Computed values

formula  space group  case  method  remark  static k value  expt.
ordered Sc0.25Ga0.25Al0.5N  P-42m, No. 111  (001) biaxial strain, ε = -0.8%  DFT (PBEsol)  -  10.4  -
Mg3SeTe2  P3m1, No. 156  (0001) biaxial strain, ε = -0.5%  DFT (PBEsol)  -  7.8  -
ordered Mg0.75Zn0.25Se  P3m1, No. 156  -  DFT (LDA)  -  7.9  -
GaB2N3  Imm2, No. 44  (001) biaxial strain, ε = +1.6%  DFT (PBEsol)  -  9.5  -
Li2KPS4  I-42m, No. 121  -  DFT (PBE)  -  7.5  -
ScF3  P-3m1, No. 164  P = 12 GPa  DFT (PBEsol)  -  12.9  -
xenotime-type ScPO4  -  +1.5% uniaxial deformation along [110]  DFT (PBEsol)  -  11.4  -
Al2O3  R-3, No. 148  -  DFT (PBEsol)  -  9.3  Al2O3 (phase not stated): static permittivity = 9.7 (ceramic, at 1 MHz)
ordered Zr0.5Hf0.5O2  I-4m2, No. 119  -  DFT (PBE)  -  15.0  Zr0.5Hf0.5O2 (orthorhombic Pca2_1 (ferroelectric), Pca21): static permittivity = 32 (film, 10 nm, 300 K, capacitance-electric field measurement)
Sr2H2ClBr  P4mm, No. 99  P = 4 GPa  DFT (PBEsol)  -  8.1  -
KAgBr2  P-3m1  +1.5% biaxial strain in the (0001) plane  PBE+D3(BJ)  -  8.5  -
SrMg2N2  P-3m1  -3.6% biaxial strain in the (0001) plane, other dimensions held  DFT (PBE)  -  17.6  -
2H-WSe2  -  (0001) biaxial strain, ε = +2.4%  PBE+D3(BJ)  doubtful  13.5  unstrained WSe2 (P63/mmc): static permittivity = 16 (in the basal plane)
Hf2ThO6  C2/c, No. 15  using the ThTi2O6 cell parameters  DFT (PBEsol)  -  19.1  -
Li2SO4  Cmcm, No. 63  -  DFT (PBEsol)  -  11.1  -
monoclinic KO3Cl  -  -  DFT (PBEsol)  -  5.1  static permittivity = 5.1 (298 K, at 60 MHz)
cubic ZrBaO3  Pm-3m, No. 221  (001) biaxial strain, ε = -1.5%  DFT (LDA)  -  63.9  unstrained ZrBaO3 (perovskite, Pm-3m): static permittivity = 40 (ceramic)
tetragonal ZrOS  P4/nmm  +2% biaxial strain in the (001) plane  DFT (LDA)  doubtful  22.2  -
cubic TiSrO3  Pm-3m, No. 221  -4.5% uniaxial deformation along [111]  DFT (LDA)  doubtful  373.7  unstrained TiSrO3 (cubic, Pm-3m): static permittivity = 320 (298 K)
wurtzite GaN  -  +2% uniaxial deformation along [1-100]  DFT (PBE)  -  11.2  unstrained GaN (wurtzite, P63mc): static permittivity = 9
rock-salt LiH  -  -  DFT (PBEsol)  -  14.0  static permittivity = 12.9 (table mostly at 300 K)
Al2SeS  P-6m2  -  PBE+D3(BJ)  -  8.3  -
Ruddlesden-Popper Sr2TiO4  I4/mmm  -1% biaxial strain in the (110) plane  DFT (PBE)  -  92.0  unstrained Sr2TiO4 (Ruddlesden-Popper n=1, I4/mmm): static permittivity = 37.4 (ceramic, 300 K, dielectric measurement)
InSc2N3  P-3m1, No. 164  +2% uniaxial deformation along [0001]  DFT (r2SCAN)  -  44.8  -